Sb2Se2S [R-3m, no. 166], Cl-on-Se substitution by the study of a defect (r2SCAN+rVV10, against HSE06's band edges) => ΔH_f of the defect at E_F = E_VBM + E_g/2 in its most favorable growth limit 0.32 eV
HfRh6Al5 [Cmmm, no. 65] by r²SCAN => crystal elongation from the Wulff construction 1.01, flatness of the minimum-surface-energy crystal shape 1.04, mean surface energy of the equilibrium morphology 1.903 J m⁻², E_f of a 5 nm nanoparticle -0.902 eV per atom, sphericity of the Wulff shape 0.92
U3Ge [Pm-3m, no. 221] by r²SCAN (remark: the magnetic order is undecided) => net spin moment 0.48 Bohr magnetons per atom
Zn2GeSe4 [I-4, no. 82] by HSE06 => calculated bandgap energy 2.05 eV
Ti16Sn3MoO40 [P1] by r²SCAN => bulk modulus B 198 GPa
OsAl31Sb8As24 [Cm, no. 8] by r2SCAN+rVV10 => density 4.07 g/cm^3, energy above the lowest-energy combination of other phases 95 meV atom⁻¹, cohesive energy 3.87 eV per atom
Al2Se3 [Cc] by r²SCAN => V/N 25.4 A^3/atom; vs measured: volume = 24.63 Å³/atom (diffraction)
strontium lithium nitridoaluminate (LiSrAl3N4) [P-1, no. 2] by DD-RSH-CAM with spin-orbit coupling => calculated excess of the smallest direct bandgap over the fundamental bandgap at the DD-RSH-CAM level 0.29 eV
NaYSi4 [I-4m2, no. 119] by r²SCAN => ΔE_f -0.26 eV per atom
Sc8Si7O24(AsO4) [Cm, no. 8] by r2SCAN0 => density 3.53 g/cm^3, energy above the lowest-energy combination of other phases 57 meV atom⁻¹
HfZn2Al [P4/mmm, no. 123], (112) slab by GGA-PBEsol => E_vac − E_F 4.11 eV
NdSbSe [Pnma, no. 62], (100) slab by r²SCAN => surface energy 0.55 J m⁻²
CaAgP [P6_3/mmc, no. 194] by r²SCAN => V/N 20.8 A^3/atom; vs measured: CaAgP (P-62m): volume = 19.93 Å³/atom (diffraction)
MgHgSi2As4 [I-42m, no. 121] by r2SCAN+rVV10 => bulk modulus B 69 GPa
LiBiTe2 [R-3m, no. 166] by r²SCAN => V/N 29.9 A^3/atom
Cu2CdSiSe4 [Pmn2_1, no. 31], temperature: 300 by r2SCAN+rVV10 => lattice thermal conductivity along the most conductive direction at room temperature (BTE, r2SCAN) 3.18 W/(m·K), isotopically pure average lattice thermal conductivity at room temperature (r2SCAN, BTE) 2.81 W/(m·K), proportion of heat-carrying phonon scattering due to four-phonon interactions in an r2SCAN BTE calculation at room temperature 15.4 %, r2SCAN BTE mean free path Λ_50 at 50% thermal conductivity accumulation at room temperature 131.0 nm, lattice thermal conductivity κ_a at room temperature from r2SCAN BTE calculations 3.01 W/(m·K), κ_lat,b (300 K, BTE, r2SCAN) 2.16 W/(m·K)
CsCl-type ScRu by GGA-PBEsol => net spin moment 0.00 Bohr magnetons per atom
La3Se4 [I-43d, no. 220] by r²SCAN => density 6.45 g/cm^3, cohesive energy 5.44 eV per atom, N(E_F) 0.971 per eV per atom
La8Sc7CrO24 [P-1, no. 2] by HSE06 (remark: the magnetic order is undecided) => net spin moment 0.07 Bohr magnetons per atom
Ta4Nb7AsO28F4 [Cmm2, no. 35] by HSE06 => V/N 11.9 A^3/atom
LaAu [Pnma, no. 62] by r²SCAN => calculated bandgap energy 0.00 eV
Be [P63/mmc], (10-10) surface by r2SCAN+rVV10 => E_vac − E_F 4.56 eV; vs measured: Be (P63/mmc): work function = 4.98 eV (thermionic)
Hf3BN2 [Immm, no. 71], dilute Ge impurity by r²SCAN => Ge solution enthalpy 1.80 eV, Ge solution enthalpy at saturation 3.35 eV, Ge-induced volume change per dopant atom 11.2 Å³
PbGeO3 [R-3] by r²SCAN => rigidity modulus 24 GPa, E-modulus 60 GPa
PtTl [P63/mmc], (20-21) surface by r²SCAN => E_vac − E_F 4.34 eV
ScFe2 [Fd-3m, no. 227] by r²SCAN => mean energy for a set of vacant lattice sites 2.57 eV
Cd2Si2AsP3 [C2, no. 5] by r²SCAN => ε_∞ (r2SCAN) 10.01
Ti2Ni2Sn [P4_2/mnm, no. 136] by r²SCAN => calculated bandgap energy 0.00 eV
Hf4N5 [I4/m, no. 87] by r²SCAN => calculated bandgap energy 0.00 eV
Ti3Sn7O20 [Cmmm, no. 65], (010) slab by r²SCAN => surface energy 1.05 J m⁻²
Au5Ga2 [Pnma, no. 62] by r²SCAN => net spin moment 0.00 Bohr magnetons per atom
stannite Cu2CdSiTe4 by r2SCAN+rVV10 => lowest energy change on exchanging the positions of two dissimilar atoms 0.32 eV